DFT results

[DFT-PBE] Pr3CoGe2 in Pnma, orthorhombic: lattice parameter along the a axis = 12.04 angstrom, lattice constant b = 4.265 angstrom, length of lattice vector c = 11.66 angstrom [experimental value: a = 11.896, b = 4.283, c = 11.317 Å (polycrystal, 2 K, neutron powder diffraction, on the paper's own axes)]
[DFT-PBE] Al5InN6 in P31m, trigonal, under biaxial strain of -3% in the (0001) plane: lattice parameter along the a axis = 5.375 angstrom, length of lattice vector c = 5.230 angstrom, ρ = 4.235 g/cc, ⟨dNN⟩ = 1.894 angstrom, d_min(Al–first shell) = 1.848 angstrom, maximum distance from Al to its first-shell neighbors = 1.919 angstrom
[DFT-PBEsol] InGaSeTe in P4mm, tetragonal: lattice parameter along the a axis = 3.516 angstrom, length of lattice vector c = 7.475 angstrom, ρ = 7.029 g/cc, ⟨dNN⟩ = 3.023 angstrom
[DFT-PBE] MnRuPt3Ni3 in P4mm: lattice parameter along the a axis = 3.836 angstrom, length of lattice vector c = 7.347 angstrom, ρ = 14.09 g/cc, ⟨dNN⟩ = 2.590 angstrom, d_min(Ru–first shell) = 2.596 angstrom, maximum distance from Ru to its first-shell neighbors = 2.805 angstrom
[PBE+U] AgFeSbO4 in P4322: lattice parameter along the a axis = 6.598 angstrom, length of lattice vector c = 8.566 angstrom
[DFT-PBEsol] Cr2AlAs in P2_1, monoclinic, under biaxial strain of -3% in the (100) plane: lattice parameter along the a axis = 4.758 angstrom, lattice constant b = 4.573 angstrom, length of lattice vector c = 4.608 angstrom, ρ = 6.824 g/cc, ⟨dNN⟩ = 2.339 angstrom, d_min(Al–first shell) = 2.418 angstrom
[DFT-PBE] RhCuAl2 in P4mm, tetragonal, under biaxial strain of -2% in the (001) plane: lattice parameter along the a axis = 3.194 angstrom, length of lattice vector c = 5.371 angstrom, ρ = 6.678 g/cc, ⟨dNN⟩ = 2.504 angstrom, d_min(Cu–first shell) = 2.500 angstrom, maximum distance from Cu to its first-shell neighbors = 2.762 angstrom
[DFT-PBE] KGdSeTe in R3m, +1.5% biaxial strain in the (0001) plane: lattice parameter along the a axis = 4.461 angstrom, length of lattice vector c = 23.69 angstrom, ρ = 4.916 g/cc, ⟨dNN⟩ = 3.119 angstrom, d_min(Gd–first shell) = 2.965 angstrom, maximum distance from Gd to its first-shell neighbors = 3.136 angstrom
[rVV10] 6R-PbI2: lattice parameter along the a axis = 4.603 angstrom, length of lattice vector c = 21.11 angstrom, ρ = 5.931 g/cc, ⟨dNN⟩ = 3.279 angstrom [experimental value: a = 4.557, c = 20.937 Å (diffraction); PbI2 (P-3m1): density = 6.12 g/cm³]
[DFT (LDA)] Fe in Im-3m, spins alternating (001) planes: lattice parameter along the a axis = 2.700 angstrom, ρ = 9.428 g/cc, ⟨dNN⟩ = 2.338 angstrom [experimental value: Fe (α (bcc), Im-3m): a = 2.866 Å (298 K); Fe (α bcc, Im-3m): density = 7.9 g/cm³]
[PBE+D3(BJ)] ZrSn4S8Se2 in P3m1, +1.5% biaxial strain in the (0001) plane: lattice parameter along the a axis = 3.750 angstrom, length of lattice vector c = 28.80 angstrom, ρ = 4.642 g/cc, ⟨dNN⟩ = 2.614 angstrom, d_min(Se–first shell) = 2.701 angstrom, maximum distance from Se to its first-shell neighbors = 2.702 angstrom
[DFT-PBEsol] austenitic Ni2MnGa: lattice parameter along the a axis = 5.711 angstrom, ρ = 8.630 g/cc, ⟨dNN⟩ = 2.473 angstrom, d_min(Ga–first shell) = 2.473 angstrom, maximum distance from Ga to its first-shell neighbors = 2.473 angstrom [experimental value: a = 5.78 Å (austenite), density = 8.09 g/cm³ (L21, powder, X-ray density from cell 5.835 A, X-ray diffraction)]
[DFT-PBEsol] paraelectric LiNbO3 in R-3c, at 4 GPa: lattice parameter along the a axis = 5.141 angstrom, length of lattice vector c = 13.53 angstrom, ρ = 4.757 g/cc, ⟨dNN⟩ = 1.940 angstrom, d_min(Nb–first shell) = 1.970 angstrom, maximum distance from Nb to its first-shell neighbors = 1.970 angstrom [experimental value: LiNbO3 (R-3c) at ambient pressure: a = 5.138, c = 13.499 Å (diffraction); LiNbO3 (trigonal 3m, R3c) at ambient pressure: density = 4.64 g/cm³ (single crystal)]
[DFT-PBE] TbLaMn8C2 in Amm2, orthorhombic: lattice parameter along the a axis = 6.921 angstrom, lattice constant b = 8.921 angstrom, length of lattice vector c = 5.304 angstrom
[DFT-PBEsol] neighborite (NaMgF3): lattice parameter along the a axis = 5.495 angstrom, lattice constant b = 7.654 angstrom, length of lattice vector c = 5.348 angstrom, ρ = 3.079 g/cc, ⟨dNN⟩ = 2.044 angstrom, d_min(Na–first shell) = 2.289 angstrom [experimental value: a = 5.487, b = 7.664, c = 5.358 Å (275 K, diffraction, on the paper's own axes), density = 3.058 g/cm³ (orthorhombic perovskite, 298 K)]
[DFT-PBE] BiFe2SbO6 in Cm, monoclinic, under biaxial strain of -1% in the (100) plane: lattice parameter along the a axis = 5.427 angstrom, lattice constant b = 5.326 angstrom, length of lattice vector c = 9.837 angstrom, ρ = 6.309 g/cc, ⟨dNN⟩ = 1.961 angstrom, d_min(Sb–first shell) = 2.053 angstrom
[DFT-PBEsol] HfCo6Ge6 in P6/mmm, hexagonal, uniaxial strain ε = -2% along [11-20]: lattice parameter along the a axis = 4.973 angstrom, length of lattice vector c = 7.717 angstrom, ρ = 9.848 g/cc, ⟨dNN⟩ = 2.424 angstrom, d_min(Ge–first shell) = 2.389 angstrom, maximum distance from Ge to its first-shell neighbors = 2.622 angstrom
[DFT-PBEsol] Pb2ZrTiO6 in P4/mmm, at 1.5 GPa: lattice parameter along the a axis = 4.043 angstrom, length of lattice vector c = 8.002 angstrom, ρ = 8.244 g/cc, ⟨dNN⟩ = 2.135 angstrom, d_min(O–first shell) = 1.900 angstrom, maximum distance from O to its first-shell neighbors = 2.101 angstrom
[PBE+D3(BJ)] Nb2W2SSe7 in P3m1, trigonal: lattice parameter along the a axis = 3.329 angstrom, length of lattice vector c = 25.21 angstrom, ρ = 7.811 g/cc, ⟨dNN⟩ = 2.543 angstrom
[PBE+D3(BJ)] WMo2VS8 in Pmm2, -2.25% biaxial strain in the (100) plane: lattice parameter along the a axis = 3.172 angstrom, lattice constant b = 11.60 angstrom, length of lattice vector c = 5.339 angstrom, ρ = 5.777 g/cc, ⟨dNN⟩ = 2.361 angstrom, d_min(S–first shell) = 2.333 angstrom
[DFT-PBE] L10 NiFe in P4/mmm, tetragonal: lattice parameter along the a axis = 2.518 angstrom, length of lattice vector c = 3.585 angstrom, ρ = 8.371 g/cc, ⟨dNN⟩ = 2.518 angstrom, d_min(Ni–first shell) = 2.518 angstrom, maximum distance from Ni to its first-shell neighbors = 2.526 angstrom [experimental value: a = 2.533, c = 3.582 Å (tetrataenite, X-ray diffraction); NiFe (tetrataenite, P4/mmm): density = 8.275 g/cm³ (calculated from cell)]
[PBE+U] Li5Zr2Co3O10 in P1, triclinic: lattice parameter along the a axis = 5.204 angstrom, lattice constant b = 5.312 angstrom, length of lattice vector c = 8.039 angstrom
[PBE+D3(BJ)] ZrPtS4 in P2/m, monoclinic, under biaxial strain of -3% in the (100) plane: lattice parameter along the a axis = 5.746 angstrom, lattice constant b = 3.501 angstrom, length of lattice vector c = 5.653 angstrom, ρ = 6.064 g/cc, ⟨dNN⟩ = 2.441 angstrom, d_min(S–first shell) = 2.410 angstrom
[DFT-PBE] Mo4Ag in Fmmm, orthorhombic: lattice parameter along the a axis = 3.175 angstrom, lattice constant b = 4.425 angstrom, length of lattice vector c = 23.01 angstrom, ρ = 10.10 g/cc, ⟨dNN⟩ = 2.718 angstrom, d_min(Mo–first shell) = 2.716 angstrom